First-principles data

r²SCAN+rVV10 predicts that Sr₄Bi₃ (I4̄3d) (remark: doubtful) has a mean density of states in a window of roughly ±0.4 eV centred on EF of 0.552 states/eV per atom.
LDA predicts that Hf5Nb3C8 (P4/mmm) (-1.5% biaxial strain in the (100) plane) has a mean density of states in a window of roughly ±0.4 eV centred on EF of 0.247 states/eV per atom.
GGA-PBEsol gives Sn₅Si₇ (Cm) (under biaxial strain of +2% in the (001) plane) a mean density of states in a window of roughly ±0.4 eV centred on EF of 0.099 states/eV per atom, an E(ε) − E(0) of 8.443 meV/atom and a ⟨σ∥⟩ (tension positive) of 2.591 GPa.
GGA-PBEsol gives Ni₄Ag₅Sn₃ (P3m1) (remark: doubtful: the average over energy may be far from the value at the Fermi level itself, and can even change the other way) a mean density of states in a window of roughly ±0.4 eV centred on EF of 0.533 states/eV per atom.
r²SCAN gives MgRh₆P₄ (P6̄m2) a mean density of states in a window of roughly ±0.4 eV centred on EF of 0.425 states/eV per atom.
GGA-PBEsol predicts that TiHf₂NbO₈ (Cmmm) (under biaxial strain of +0.8% in the (001) plane) (remark: doubtful) has a mean density of states in a window of roughly ±0.4 eV centred on EF of 0.308 states/eV per atom and a spin polarisation near the Fermi level of 49.24 %.
r²SCAN gives Ta₅Ti₂C₆Si (R3m) a mean density of states in a window of roughly ±0.4 eV centred on EF of 0.394 states/eV per atom.
r²SCAN predicts that Fe₃Pt₂Pd₃Ag₄ (P2/m) (remark: not the ground state) has a mean density of states in a window of roughly ±0.4 eV centred on EF of 0.587 states/eV per atom, a spin polarisation near the Fermi level of -57.35 % and a maximum atom-resolved spin moment of 3.417 Bohr magnetons.
LDA gives W₂MoCrC₄ (Pmm2) (Pmm2 ordering, 44% unlike pairs) a mean density of states in a window of roughly ±0.4 eV centred on EF of 0.251 states/eV per atom.
GGA-PBEsol predicts that Hf₂GeNbO₈ (Amm2) (constrained to the Hf₂ZrNbO₈ lattice) has a mean density of states in a window of roughly ±0.4 eV centred on EF of 0.111 states/eV per atom.
GGA-PBEsol gives TiNb₂N₃ (P4/mmm) a mean density of states in a window of roughly ±0.4 eV centred on EF of 0.464 states/eV per atom.
In the lab, unstrained MnB2 (P6/mmm) shows an ordered moment of 2.6 μB (powder, for Mn, neutron diffraction). LDA gives MnB2 (P6/mmm) (+3% biaxial strain in the (0001) plane) a mean density of states in a window of roughly ±0.4 eV centred on EF of 0.221 states/eV per atom and a maximum atom-resolved spin moment of 2.499 Bohr magnetons.
TPSS predicts that cobalt pentlandite (Co₉S₈) (under biaxial strain of +2% in the (001) plane) has a mean density of states in a window of roughly ±0.4 eV centred on EF of 0.470 states/eV per atom.
GGA-PBE predicts that NbMo₃N₄ (C2/m) (under biaxial strain of +0.5% in the (010) plane) has a mean density of states in a window of roughly ±0.4 eV centred on EF of 0.452 states/eV per atom, an E(ε) − E(0) of 1.083 meV/atom and a ⟨σ∥⟩ (tension positive) of 3.413 GPa.
r²SCAN gives Ti₄Nb₂C₃N₃ (Pm) (under biaxial strain of +1.6% in the (001) plane) a mean density of states in a window of roughly ±0.4 eV centred on EF of 0.322 states/eV per atom, an E(ε) − E(0) of 8.649 meV/atom and a ⟨σ∥⟩ (tension positive) of 8.488 GPa.
r²SCAN+rVV10 predicts that Nb₂ZrMoO₈ (Pmm2) (uniaxial strain ε = -1.5% along [010]) has a mean density of states in a window of roughly ±0.4 eV centred on EF of 0.818 states/eV per atom.
r²SCAN+rVV10 gives ordered WNbSe₃.₅Te₀.₅ (Pm) a mean density of states in a window of roughly ±0.4 eV centred on EF of 0.417 states/eV per atom.
LDA predicts that Co₂PtNiGe₈ (C2/m) (under biaxial strain of +1.6% in the (001) plane) has a mean density of states in a window of roughly ±0.4 eV centred on EF of 0.363 states/eV per atom.
GGA-PBEsol predicts that ordered Si₂Ge₀.₅Sn₀.₅C (Cm) has a mean density of states in a window of roughly ±0.4 eV centred on EF of 0.232 states/eV per atom and a total energy minus that of the Pm configuration in which 71% of pairs are unlike of 107.2 meV/atom.
r²SCAN predicts that TaNb7N8 (Pmm2) (+3% uniaxial strain along [010]) has a mean density of states in a window of roughly ±0.4 eV centred on EF of 0.165 states/eV per atom, an E(ε) − E(0) of 16.93 meV/atom and an axial stress under uniaxial loading (tensile positive) of 17.51 GPa.
GGA-PBEsol gives ordered MnGa₀.₆Al₀.₄ (C2/m) (AFM, alternating (010) planes) a mean density of states in a window of roughly ±0.4 eV centred on EF of 0.770 states/eV per atom and a maximum atom-resolved spin moment of 2.826 Bohr magnetons.
GGA-PBEsol gives Fe₈PtNi₃ (P3̄m1) (uniaxial strain ε = +1.5% along [0001]) a mean density of states in a window of roughly ±0.4 eV centred on EF of 1.110 states/eV per atom, a spin polarisation near the Fermi level of -45.31 %, a maximum atom-resolved spin moment of 2.629 Bohr magnetons, an E(ε) − E(0) of 2.122 meV/atom and an axial stress under uniaxial loading (tensile positive) of 4.446 GPa.
RPBE gives HfVO4 (I-4m2) (no spin) (remark: doubtful) a mean density of states in a window of roughly ±0.4 eV centred on EF of 0.612 states/eV per atom.
r²SCAN gives Ge₅SnSiC₅ (Pm) (uniaxial strain ε = -1% along [010]) a mean density of states in a window of roughly ±0.4 eV centred on EF of 0.126 states/eV per atom.
GGA-PBE gives Zr₄AlN₃ (P6₃/mmc) a mean density of states in a window of roughly ±0.4 eV centred on EF of 0.269 states/eV per atom.
LDA predicts that Mo₃SnTe₈ (Pmm2) (sheared by +6.75% between the [100] and [001] axes) has a mean density of states in a window of roughly ±0.4 eV centred on EF of 0.392 states/eV per atom, an E(ε) − E(0) of 14.23 meV/atom and a shear stress τ of 2.595 GPa.
GGA-PBEsol gives MgFeO₂ (Pmmm) (under biaxial strain of +0.5% in the (001) plane) (remark: doubtful) a mean density of states in a window of roughly ±0.4 eV centred on EF of 0.699 states/eV per atom.
r²SCAN predicts that ordered ScAl₀.₅Ga₁.₅P₃ (Cm) (at 1.5 GPa) has a mean density of states in a window of roughly ±0.4 eV centred on EF of 0.214 states/eV per atom.
LDA gives W2MoS9 (Cmmm) a mean density of states in a window of roughly ±0.4 eV centred on EF of 0.625 states/eV per atom.
GGA-PBEsol predicts that Mg₃PdCu₈ (P4̄m2) (sheared by +6.75% between the [100] and [001] axes) has a mean density of states in a window of roughly ±0.4 eV centred on EF of 0.356 states/eV per atom and a shear stress τ of 3.794 GPa.
RPBE gives ordered Zr₀.₂₅Ti₁.₇₅N (Amm2) a mean density of states in a window of roughly ±0.4 eV centred on EF of 0.546 states/eV per atom.
LDA gives Ca₃Cu₂O₄Cl₂ (I4/mmm) (under biaxial strain of +1% in the (001) plane) (remark: doubtful) a mean density of states in a window of roughly ±0.4 eV centred on EF of 0.143 states/eV per atom and a ⟨σ∥⟩ (tension positive) of 3.032 GPa.